AlP3N3Cl9 (Pmn21): theory against experiment

### Volume
| source | value | notes |
|---|---|---|
| r2SCAN+rVV10 | 23.32 Å³/atom | calculated |
| lab | 23.64 Å³/atom | 100 K, diffraction |